Computed values

With HSE06, we obtain for Sn substituting for Bi in a sheet of BiSbSeTe2 (1 in 4) (remark: doubtful) a computed widest gap near the Fermi level of 0.496 eV, a net spin moment of the cell of 0.500 μB and a largest spin moment on one atom of 0.087 μB.

Calculations on SnGe2Te3(010) surface (No. 8) (4.3 Å film) with PBE yield an electron affinity of 3.98 eV.

Calculations on Hf3P2S3 (No. 189) with PBEsol yield a formation energy of -1.20 eV/atom.

Calculations on a neutral nitrogen self-interstitial in AlN (48-atom cell) with PBEsol yield a net spin moment of the cell of 1 μB and a largest spin moment on one atom of 0.367 μB.

With PBE, we obtain for pseudobrookite MgTi2O5 (remark: doubtful: it includes the strain energy of another functional's geometry) a formation energy of -2.97 eV/atom. Measurements on it find a formation enthalpy of -2509 kJ/mol, or -3.251 eV/atom (298 K, NIST-JANAF thermochemical tables).

Calculations on W2MoCrN4 (No. 8) with r2SCAN yield a density of states within about 0.4 eV of the Fermi level of 0.449 states/eV per atom, a spin polarisation near the Fermi level of 21.84 % and a largest spin moment on one atom of 2.142 μB.

With PBEsol, we obtain for V2NbTe6 (C2/m) a density of states within about 0.4 eV of the Fermi level of 0.530 states/eV per atom.

With optB88-vdW, we obtain for a neutral oxygen self-interstitial in Ba2OS (No. 166) (28-atom cell) a computed widest gap near the Fermi level of 2.167 eV and a computed gap between filled and empty levels of 2.167 eV.

With PBEsol, we obtain for a neutral vacant copper site in ZrCuSiAs (No. 129) (32-atom cell) a mean outward shift of the defect site's first shell of neighbours of -0.047 Å and a largest shift of a host atom of 0.078 Å.

Calculations on an iodine dopant on a bromine site in AgNaBr2 (No. 166) (1 in 14) with PW91 (remark: doubtful: it includes the strain energy of another functional's geometry) yield a substitution energy of 0.43 eV.

Calculations on a sheet of Mo2S3Se (Cm) (1 layer) with HSE06@PBE (remark: doubtful) yield an ionization energy of 6.08 eV.

Calculations on Cs2TeBr3Cl3 (No. 42) with PBEsol yield a longitudinal speed of sound in a polycrystal of 2.188 km/s, a transverse speed of sound in a polycrystal of 1.243 km/s and an elastic Debye temperature of 127.3 K.